Cs$_4$Ag$_4$Tl$_4$BiSb$_3$ (R3m) by PET-OMat-S (machine-learned potential) → bulk modulus K 18 GPa
MgMoN2 (P63/mmc) by GW (G0W0@PBEsol) → theoretical bandgap energy 1.31 eV
scheelite-type strontium molybdate by rVV10 → average volume per atom 14.8 Å³ per atom; vs measured: volume 14.71 Å³/atom (diffraction)
Sn$_2$Pb$_2$SSe$_3$ (P3m1), at 1.5 GPa by PBE0 → theoretical bandgap energy 1.84 eV
Ir$_3$CuAl$_6$ (P3m1) by GGA-PBEsol → average volume per atom 15.4 Å³ per atom
KMn$_2$F$_7$ (Cmmm) by HSE → maximum spin magnetic moment on a single atom 3.443 μB
In$_2$BSbAs$_2$ (Imm2), +1% uniaxial strain along [100], other dimensions held by LDA → DOS near E$_F$ (about ±0.2 eV) 0.121 states/eV per atom
FeCo$_2$Ni$_2$ (R3m), +0.75% biaxial strain in the (0001) plane by GGA-PBEsol → DOS near E$_F$ (about ±0.2 eV) 1.184 states/eV per atom, spin polarization around the Fermi energy -66.63 %, maximum spin magnetic moment on a single atom 2.427 μB, E$_{strain}$ 1.497 meV atom⁻¹, average in-plane normal stress (+ tensile, − compressive) 3.062 GPa
TeSe (P63mc) by GGA-PBEsol → DOS near E$_F$ (about ±0.2 eV) 0.402 states/eV per atom, mean Fermi velocity ⟨v$_F$⟩ 3.207 10⁵ m/s, ΔE relative to P1 375.0 meV atom⁻¹
Ba$_2$Ag$_4$Sn$_3$P (P$\bar{4}$m2) by r²SCAN → average volume per atom 25.8 Å³ per atom
Pb$_4$SSe$_2$Te (C2/m), +1.5% biaxial strain in the (001) plane by r²SCAN → unit-cell edge length a 14.81 Å, unit-cell edge length b 4.462 Å, lattice constant c 7.493 Å, density 7.787 g/cc, average nearest-neighbor distance 3.082 Å, shortest S nearest-neighbour distance 3.056 Å
manganese disulfide (P6$_3$mc), -3.6% biaxial strain in the (0001) plane, other dimensions held by optPBE-vdW → DOS near E$_F$ (about ±0.2 eV) 0.446 states/eV per atom, spin polarization around the Fermi energy -17.78 %, maximum spin magnetic moment on a single atom 2.680 μB, average in-plane normal stress (+ tensile, − compressive) -4.219 GPa; vs measured: unstrained MnS2 (Pa-3): ordered moment 5 μB (for Mn, 4.2 K)
C$_{14}$H$_{14}$N$_4$O$_4$ (P$\bar{1}$) by LDA → theoretical bandgap energy 1.45 eV
bismuth niobate (Cmc2$_1$) by r2SCANh → theoretical smallest direct gap 3.849 eV; vs measured: BiNbO4 (P-1): optical gap 3.36 eV (at an unstated temperature, by diffuse reflectance, on a polycrystal)
Pb$_4$CdS$_4$Te (I4/m), +1% uniaxial strain along [100] by HSE → theoretical bandgap energy 1.25 eV
SmLa$_2$O$_4$Cl (P4/mmm) by r²SCAN → enthalpy of formation -3.49 eV per atom
K2NiF4-type calcium orthogermanate, +1.5% biaxial strain in the (001) plane by LDA → directionally averaged hole effective mass (harmonic mean) 1.197 m_0, E$_{strain}$ 4.224 meV atom⁻¹, average in-plane normal stress (+ tensile, − compressive) 4.094 GPa
tellurium hexafluoride (Im$\bar{3}$m), at 6 GPa by rev-vdW-DF2 → minimum optical phonon frequency ω$_{min}$ at the Γ point (imaginary modes negative) -120.7 cm^-1
TaCo$_4$Cu (F$\bar{4}$3m) by LDA (remark: doubtful: it includes the strain energy of another functional's geometry) → enthalpy of formation -0.13 eV per atom
triclinic copper(II) tungstate, at 6 GPa by PBEsol+DMFT → largest long-lived d-shell local moment in the paramagnetic state 0.891 μB, largest instantaneous d-electron local moment 0.967 μB
C$_6$H$_2$B$_2$F$_2$Se$_4$ (P$\bar{1}$) by rVV10 → G$_H$ 5.52 GPa, VRH Young's modulus 14.51 GPa, Hill-averaged Poisson ratio 0.315
C$_4$H$_6$I$_2$N$_2$Zn (Cmcm) by MACE-MPA-0+D3(BJ) (machine-learned potential) → average volume per atom 17.5 Å³ per atom; vs measured: volume 17.37 Å³/atom (220 K, diffraction)
PdSe$_2$F$_2$ (P$\bar{1}$) by r2SCAN+rVV10 → electron effective mass m* 1.20 m_0
Ba2GeO4 (P21/c) by GGA-PBEsol → enthalpy of formation -2.60 eV per atom